formula	space group	case	method	remark	result	experiment
tetragonal CuBS₂	I-42d, #122	Ru incorporated on the Cu sublattice, 1 out of 10	DD-PBE0	-	computed largest energy gap near the Fermi level 1.248 eV; computed energy of the lowest unoccupied state relative to the highest occupied state 1.248 eV; M_tot per cell 1 μB; largest on-site spin moment 0.666 μB	CuBS2 (I-42d): optical gap 3.61 eV (at an unstated temperature, by diffuse reflectance, on a powder)
Ag2PbGeS4	Ama2	Br substituting for S (site 3 of 3), 12.5% Br	LAK	-	computed largest energy gap near the Fermi level 0.975 eV; computed energy of the lowest unoccupied state relative to the highest occupied state 0.975 eV	undoped Ag2PbGeS4 (orthorhombic, Ama2): band gap 1.68 eV
monoclinic SiO₂ (silicon dioxide)	C2/m, #12	P incorporated on the Si sublattice (site 1 of 3), 1 out of 12	r²SCAN+rVV10	-	computed largest energy gap near the Fermi level 3.771 eV; computed energy of the lowest unoccupied state relative to the highest occupied state 1.896 eV	undoped SiO2 (amorphous, fused silica): band gap 9.0 eV (298 K)
orthorhombic K₄Ag₂SbBi	Amm2, #38	neutral Ag vacancy defect, 32-atom simulation cell	DFT (r2SCAN)	-	computed largest energy gap near the Fermi level 1.006 eV; computed energy of the lowest unoccupied state relative to the highest occupied state 0.000 eV	-
rhombohedral ordered GeS₀.₅Se₀.₂₅Te₀.₂₅	R3m, #160	neutral Se-on-Te antisite defect, 32-atom simulation cell	r²SCAN+SOC	-	computed largest energy gap near the Fermi level 0.327 eV; computed energy of the lowest unoccupied state relative to the highest occupied state 0.327 eV	-
Ruddlesden–Popper Sr3Ti2O7	I4/mmm	Pb substituting for Ti, 1 in 4	DFT (r2SCAN)	doubtful	computed largest energy gap near the Fermi level 2.456 eV; computed energy of the lowest unoccupied state relative to the highest occupied state 2.456 eV	undoped Sr3Ti2O7 (I4/mmm): band gap 3.14 eV (powder, UV-visible diffuse reflectance)
cooperite (platinum monosulfide)	-	Sn incorporated on the S sublattice, 1 out of 16	DD-RSH-CAM	doubtful: a hybrid seldom loses a moment, so this one has probably kept a false state from its start	computed largest energy gap near the Fermi level 0.729 eV; computed energy of the lowest unoccupied state relative to the highest occupied state 0.000 eV; M_tot per cell 0.000 μB; largest on-site spin moment 0.000 μB	undoped PtS (tetragonal, B17, P42/mmc): optical gap 0.8 eV (polycrystal)
trigonal Hf₂SnS₃Se₃	P3m1, #156	neutral Se-on-S antisite defect (site 1 of 3), 63-atom simulation cell	HSE06+D3(BJ)	-	computed largest energy gap near the Fermi level 0.925 eV; computed energy of the lowest unoccupied state relative to the highest occupied state 0.925 eV	-
ZrCuSiAs-type LaZnAsO	-	Cu incorporated on the Zn sublattice, 1 out of 8	hybrid DFT (HSE06)	doubtful: the k-mesh, or the interpolation on it, may be too coarse	computed largest energy gap near the Fermi level 1.280 eV	undoped LaZnAsO (tetragonal ZrCuSiAs-type, P4/nmm): band gap 1.5 eV (quoted from earlier work)
hexagonal Mg₃BN₃ (magnesium boron nitride)	P6₃/mmc, #194	-	hybrid DFT (HSE06)	-	computed largest energy gap near the Fermi level 2.592 eV; computed energy of the lowest unoccupied state relative to the highest occupied state 2.592 eV	-
orthorhombic ordered Mg₀.₂₅Hg₀.₇₅Se₀.₅Te₀.₅	Pmm2, #25	-	hybrid DFT (HSE06)	-	computed largest energy gap near the Fermi level 0.410 eV; computed energy of the lowest unoccupied state relative to the highest occupied state 0.410 eV	-
tetragonal ordered Si₀.₅Ge₀.₅	P4₁22, #91	-	hybrid DFT (HSE06)	-	computed largest energy gap near the Fermi level 0.975 eV; computed energy of the lowest unoccupied state relative to the highest occupied state 0.975 eV	Si0.5Ge0.5 (alloy, amorphous): optical gap 1.45 eV (film, hydrogenated a-Si,Ge:H, about 50 at.% Ge, glow discharge, Tauc plot)
monoclinic ordered In₀.₆₂₅Al₀.₃₇₅N	Pm, #6	-	HISS	-	computed largest energy gap near the Fermi level 2.657 eV; computed energy of the lowest unoccupied state relative to the highest occupied state 2.657 eV	-
orthorhombic Ca₄PdN₂	Cmcm, #63	As incorporated on the N sublattice, doped with 12.5% arsenic	HSE12	-	computed largest energy gap near the Fermi level 0.600 eV; computed energy of the lowest unoccupied state relative to the highest occupied state 0.600 eV	-
wolframite-type scandium niobate	-	-	SOGGA	-	computed largest energy gap near the Fermi level 3.582 eV; computed energy of the lowest unoccupied state relative to the highest occupied state 3.582 eV	band gap 4.8 eV (monoclinic wolframite-type, powder, UV-vis diffuse reflectance)
monoclinic ordered Mg₀.₂₅Cd₀.₇₅S₀.₂₅Se₀.₇₅	Cm, #8	Li incorporated on the Mg sublattice, 1 out of 4	DFT (r2SCAN)	-	computed largest energy gap near the Fermi level 1.638 eV; computed energy of the lowest unoccupied state relative to the highest occupied state 0.000 eV	-
cubic TiS2	Fd-3m	Y substituting for Ti, 1 in 16	hybrid DFT (HSE06)	-	computed largest energy gap near the Fermi level 0.356 eV; computed energy of the lowest unoccupied state relative to the highest occupied state 0.000 eV	undoped TiS2 (CdI2 type, P-3m1): band gap 0.3 eV (single crystal)
cubic Be₄FeSi	F-43m, #216	Ru incorporated on the Fe sublattice, 1 out of 8	LMBJ	-	computed largest energy gap near the Fermi level 0.482 eV; computed energy of the lowest unoccupied state relative to the highest occupied state 0.482 eV	-
W2SeTe3	Cm	-	hybrid DFT (HSE06)	-	computed largest energy gap near the Fermi level 1.265 eV; computed energy of the lowest unoccupied state relative to the highest occupied state 1.265 eV	-
Ti3Pt3GeSi2	Imm2	neutral Ti vacancy (site 2 of 2), 36-atom cell	DFT-PBEsol	doubtful: the moment doesn't fit the electron count, so bands are partly filled on this k-mesh	computed largest energy gap near the Fermi level 0.305 eV; computed energy of the lowest unoccupied state relative to the highest occupied state 0.000 eV	-
triclinic CuPbAsO₄	P-1, #2	neutral Cu-on-Pb antisite defect, 28-atom simulation cell	hybrid DFT (HSE06)	-	computed largest energy gap near the Fermi level 2.345 eV; computed energy of the lowest unoccupied state relative to the highest occupied state 0.841 eV; M_tot per cell 1 μB; largest on-site spin moment 0.763 μB	-
wolframite-type gallium tantalate	-	-	r²SCAN50	-	computed largest energy gap near the Fermi level 8.644 eV; computed energy of the lowest unoccupied state relative to the highest occupied state 8.644 eV	band gap 4.61 eV (powder, diffuse reflectance)
orthorhombic In₇NP₃As₃	Imm2, #44	Ti incorporated on the In sublattice (site 7 of 7), 1 out of 14	PBE0	doubtful: a hybrid seldom loses a moment, so this one has probably kept a false state from its start	computed largest energy gap near the Fermi level 0.330 eV; computed energy of the lowest unoccupied state relative to the highest occupied state 0.000 eV; M_tot per cell 0.000 μB; largest on-site spin moment 0.000 μB	-
alpha-nickel molybdate	-	Co incorporated on the Mo sublattice (site 2 of 2), 1 out of 4	HSE12	-	computed largest energy gap near the Fermi level 1.962 eV; computed energy of the lowest unoccupied state relative to the highest occupied state 1.962 eV; M_tot per cell 11 μB; largest on-site spin moment 2.074 μB	undoped NiMoO4 (C2/m): band gap 2.2 eV